Simulation summary

formula, symmetry, system, lab value, functional, remark, result
TiCo, "Pm-3m, No. 221", "biaxially strained by -4.5% in the (001) plane, cell otherwise fixed", -, LDA, not the ground state; doubtful, maximum local spin moment 0.000 μB
sarcopside-type Ni3P2O8, P21/c, at 9 GPa, -, PBEsol, -, maximum local spin moment 1.600 μB
Mo2FeB2, "Pmc21, No. 26", -, -, PBE, -, maximum local spin moment 1.810 μB
Sr2RuBiO6, "Fm-3m, No. 225", -, -, r2SCAN, not the ground state, maximum local spin moment 2.175 μB
Ti3TaCo8, "R3m, No. 160", -, -, PBEsol, doubtful, maximum local spin moment 0.153 μB
BaSrRu2O6, P4/mmm, -, -, r2SCAN+rVV10, doubtful, maximum local spin moment 1.459 μB
ScMn2OsB4, "Cmcm, No. 63", -, -, PBE, -, maximum local spin moment 0.000 μB
Na2Ti7Mn2O19, "C2/m, No. 12", -, -, PBE+U, -, maximum local spin moment 3.060 μB
MgY2Ni2, P4/mbm, -, -, PBE, -, maximum local spin moment 0.000 μB
ordered K0.5Rb1.5NiO2, "Amm2, No. 38", ε_biax = +1.2% in the (001) plane, -, HSE06, -, maximum local spin moment 1.414 μB
NbFeB, P-62m, -, -, revPBE, doubtful, maximum local spin moment 0.182 μB
Cd2NbVO7, Ima2, -, -, r2SCAN, -, maximum local spin moment 0.000 μB
GdScO3, "Pmm2, No. 25", -, -, MS2, -, maximum local spin moment 6.816 μB
Li2VOF5, "P31, No. 144", -, -, PBE+U, -, maximum local spin moment 0.000 μB
La3GdO6, "P3m1, No. 156", -, -, PBE0, -, maximum local spin moment 6.846 μB
Hf2TiVO8, Cm, -1% biaxial strain in the (100) plane, -, PBEsol, -, maximum local spin moment 0.716 μB; total energy per atom referenced to zero strain 2.107 meV per atom; mean in-plane stress σ∥ (positive = tensile) -2.642 GPa
Li2MnO2F, "Cc, No. 9", ε_biax = +2% in the (001) plane, -, r2SCAN, -, maximum local spin moment 3.350 μB
4H-SrMnO3, "P63/mmc, No. 194", -, "SrMnO3 (Pm-3m): ordered moment = 2.6 μB (for Mn, 77 K, neutron diffraction)", PBE, not the ground state, maximum local spin moment 2.675 μB
VBr3, -, "freestanding sheet, +1% in-plane biaxial strain", -, PBE+U, -, maximum local spin moment 2.135 μB
Sr2NiB6O12, "R-3, No. 148", -, -, PBE+U, -, maximum local spin moment 1.810 μB
ordered EuS0.5Te0.5, "P4/mmm, No. 123", -, -, PBE+U, -, maximum local spin moment 6.734 μB
Sr11Gd3In3As12, "R3, No. 146", -, -, PBE+U, -, maximum local spin moment 6.920 μB
Zr2WVO8, "Cmmm, No. 65", -, -, HSE06, -, maximum local spin moment 2.429 μB
Sr3ZrTiRuO9, "P3m1, No. 156", -, -, LDA+U, -, maximum local spin moment 1.347 μB
Mn11HgO16, C2, -, -, r2SCAN, -, maximum local spin moment 4.440 μB
Ag2MnSnS4, I-42m, -, -, LDA, -, maximum local spin moment 3.894 μB
Mg2Mn6Pt4Si, Fd-3m, -, -, PBE, -, maximum local spin moment 3.930 μB
TaCo2As12, "C2/c, No. 15", -, -, PBE, -, maximum local spin moment 0.000 μB
K2BaCo2F8, "R-3m, No. 166", -, -, r2SCAN, -, maximum local spin moment 2.700 μB
Na2AgMnO3, "P42/mnm, No. 136", -, -, r2SCAN, -, maximum local spin moment 3.510 μB
NiO, "R-3m, No. 166", -, "ordered moment = 2 μB (rhombohedral, for Ni, neutron diffraction)", mBJ, -, maximum local spin moment 1.716 μB
H2NiO2, P-3m1, -, "ordered moment = 2 μB (beta, brucite type, powder, for Ni, neutron diffraction)", HSE06, -, maximum local spin moment 1.739 μB